r²SCAN gives MgNb₅O₈ (P4/m) an imaginary part of the interband dielectric function at 0.5 eV of 9.8, an imaginary part of the interband dielectric function at 0.75 eV of 5.1, an imaginary part of the interband dielectric function at 1 eV of 5.8, an imaginary part of the interband dielectric function at 1.25 eV of 5.5, an imaginary part of the interband dielectric function at 1.5 eV of 5.4 and an imaginary part of the interband dielectric function at 2 eV of 10.

r²SCAN gives BaPd2Zn (Pmmn) a colour parameter L* of 75, a CIELAB red-green coordinate a* of 3, a CIELAB yellow-blue coordinate b* of 7 and a C* value in CIELAB color space of 8.

r²SCAN gives MgCo2Ga3 (Cmcm) a max. atomic-sphere spin moment ms of 0.96 μ_B.

r²SCAN gives Be₂N₂Ra (I4/mcm) a formation energy of -1.0 eV atom⁻¹.

r²SCAN gives Cu₃Ni₂Pt₂ (C2/m) a calculated band gap in the presence of spin-orbit coupling of 0.00 eV.

r²SCAN gives Ag₃Zn₈ (C2/m) a formation energy of 0.0 eV atom⁻¹.

r²SCAN predicts that Pd5AuAs (P4/mmm) has a colour parameter L* of 79, a CIELAB red-green coordinate a* of 1, a CIELAB yellow-blue coordinate b* of 3 and a C* value in CIELAB color space of 3.

r2SCAN+U gives BaSr3Co4O12 (P1) a 45 component of the elastic stiffness tensor in Voigt notation of 0.0 GPa, a 46 component of the elastic stiffness tensor in Voigt notation of -1.6 GPa and a 56 component of the elastic stiffness tensor in Voigt notation of 0.5 GPa.

r²SCAN predicts that Ag3Au12Sn (P4/mmm) has an optical absorption per unit volume of a small spherical particle in water between 400 and 700 nm of 27 μm²/μm³ and an optical absorption per unit volume of a small spherical particle in water between 700 and 1350 nm of 1.7 μm²/μm³.

r²SCAN predicts that Ni₃Y₂ (Fdd2) has a ρ × λ (worst axis) of 38.3 ×10⁻¹⁶ Ω m².

r²SCAN gives Mg₂NiSi (P6₃/mmc) a formation energy of -0.3 eV atom⁻¹.

Experimentally, Ca5Rh19P12 (P-62m) has a volume of 14.81 Å³/atom (diffraction). r²SCAN gives Ca5Rh19P12 (P-62m) a mean atomic volume of 15 A^3/atom.

r2SCAN+rVV10 gives Br₄Cl₂Cs₂Re (C2/m) a formation energy of -1.4 eV atom⁻¹.

r²SCAN predicts that O₁₂P₃Sn₂Tl (R3̄c) has a pressure coefficient of the band gap dE_g/dP of 111 meV/GPa, a calculated volume deformation potential of the band gap aV of -14.4 eV, a calculated dE_g^dir/d ln V of -14.4 eV and a bulk modulus of 130 GPa.

r²SCAN predicts that RhAu2Sn4 (C2/m) has a 4d-projected local density of states at the Fermi level per eV per rhodium atom of 0.40, a 5d-projected local density of states at the Fermi level per eV per gold atom of 0.080, a 5s-projected local density of states at the Fermi level per eV per tin atom of 0.063 and a 5p-projected local density of states at the Fermi level per eV per tin atom of 0.38.

r2SCAN+rVV10 predicts that ZnMn2O8 (P-3) has an energy above the ground-state hull of 240 meV per atom, a cohesion energy of 4.09 eV atom⁻¹ and a ρ_calc of 3.44 g cm⁻³.